Within rev-vdW-DF2, TmHI2 (P63/mmc) (remark: 4f moments left out) is found to have a magnetization M of 0.00 μB per atom.
Ag2Ga (P-62m) was studied in r2SCAN, where its E_form equals -0.01 eV/atom.
A (210)-oriented surface of B27 TiSi was studied in r2SCAN, where its WF equals 4.43 eV.
PtGaGe (F-43m) was studied in r2SCAN, where its magnetization M equals 0.00 μB per atom.
Fe2Co3Al (Cmmm) was studied in r2SCAN, where its calculated band gap Eg equals 0.00 eV.
GeTe7S16 (R-3m) was studied in HSE06+D3, where its magnetization M equals 0.00 μB per atom.
RbY3Pt8 (R3m) was studied in r2SCAN, where its mean atomic volume equals 19.1 A^3/atom.
Within HSE06 with spin-orbit coupling, TeSe3O (P1) is found to have a HSE06 band-gap energy (SOC included) of 1.70 eV, a HSE06 spin-splitting energy ΔE at the VBM of 90 meV, a VBM k-linear spin-splitting strength (HSE06+SOC) of 0.44 eV Å, a HSE06 Rashba fraction of the VBM spin texture of 40 %, a proportion of spin along one axis at the top of the valence band (HSE06 functional) of 99 % and an overall single-axis fraction of the VBM spin texture (HSE06) of 99 %.
Within r2SCAN+rVV10, a (011)-oriented surface of Pb23ZnO24 (Amm2) is found to have a γ_surf of 0.45 J/m2.
hcp Cu was studied in r2SCAN+rVV10, where its calculated band gap Eg equals 0.00 eV. Experiment gives Cu (Fm-3m) a band gap of 0 eV (a metal, no gap).
Within r2SCAN, a neutral O vacancy in Zr3SnO8 (P-1) is found to have a vacancy-induced change in total magnetic moment of 0.00 μ_B.
Within HSE06, ordered AgIn0.5Al0.5Te2 (I-4) is found to have a calculated Eg^dir of 1.52 eV and a calculated band gap in the presence of spin-orbit coupling of 1.30 eV.
Within r2SCAN+U, ErMoF6 (P312) is found to have an E_form of -3.62 eV/atom.
Within evGW0, BaTi6O13 (P-1) is found to have a calculated band gap Eg of 4.87 eV.
The (110) surface of CaRh2Si (Pnma) was studied in r2SCAN, where its WF equals 3.66 eV.
K3Cr(O2)4 (I-42m) was studied in r2SCAN, where its modulus of rigidity (G) equals 21 GPa and its Young's modulus (Y) equals 53 GPa.
normal spinel MgAl2O4 was studied in r2SCAN, where its crystal density equals 3.58 g/cm3, its formation energy ΔEcp relative to the most competing phases equals -41 meV/atom and its E_coh per atom equals 6.15 eV/atom. Measurements on it find a density of 3.55 g/cm³ (spinel, specific gravity of mineral) and a cohesive energy of 6.101 eV per atom.
The (10-10) surface of hcp Mg (P63/mmc) was studied in r2SCAN, where its WF equals 3.68 eV. In experiments on Mg (P63/mmc), the work function is 3.68 eV (polycrystal, photoelectric).
ordered HgGe0.5Si0.5P2 (I-4) was studied in HSE06, where its calculated Eg^dir equals 1.50 eV.
Within r2SCAN+rVV10, InMo6Se4S4 (P1) is found to have a modulus of rigidity (G) of 26 GPa and a Young's modulus (Y) of 70 GPa.
Within r2SCAN, FeCoSi (Pnma) is found to have a largest local moment of 2.60 μ_B, a μ_0M_s of 1.20 T, an absolute value of the spin polarization at EF of 46 % and an E(lowest non-FM order) − E(FM) of 41 meV per magnetic atom.
Ti2Nb3B6 (Amm2) was studied in r2SCAN, where its crystal density equals 6.33 g/cm3, its formation energy ΔEcp relative to the most competing phases equals 8 meV/atom, its E_coh per atom equals 6.91 eV/atom and its D(EF) equals 0.21 per eV per atom.
Within r2SCAN, a (11-20)-oriented surface of Nb2Ru3Ge2 (R3m) is found to have a γ_surf of 2.22 J/m2.
Sr6BiAl(BO3)6 (R-3) was studied in r2SCAN, where its K0 equals 89 GPa.
LiAlO2 (P41212) was studied in r2SCAN, where its high-frequency dielectric constant ε∞ (r2SCAN) equals 2.61.
Within r2SCAN, α-Sr2Cu(BO3)2 is found to have a mean atomic volume of 12.3 A^3/atom. Experimentally, Sr2Cu(BO3)2 (P21/c) has a volume of 12.26 Å³/atom (diffraction).
A (102)-oriented surface of YSc4Zr (Amm2) was studied in r2SCAN, where its γ_surf equals 1.26 J/m2.
NdSbSe (P4/nmm) was studied in r2SCAN+rVV10, where its crystal density equals 7.14 g/cm3, its formation energy ΔEcp relative to the most competing phases equals -85 meV/atom and its D(EF) equals 0.08 per eV per atom.
A (01-12)-oriented surface of Mg2Ni3Si-type Sm2Rh3Ga was studied in r2SCAN (remark: on (01−12), C next to Rh and Sm, H to Rh), where its kinetic barrier to dissociation of surface-bound CH4 with the r2SCAN meta-GGA equals 0.83 eV, its r2SCAN CH4(g) dissociative chemisorption barrier equals 0.589 eV and its ETS for CH4 dissociation in r2SCAN equals 0.59 eV.
Within HSE06, AgS2O6F2 (P21/c) is found to have a calculated band gap Eg of 1.99 eV.
Within r2SCAN, a (110)-oriented surface of La2O (P4/mmm) is found to have a γ_surf of 0.69 J/m2.
Within r2SCAN+rVV10, the (221) surface of YHg (Pm-3m) is found to have a γ_surf of 1.32 J/m2.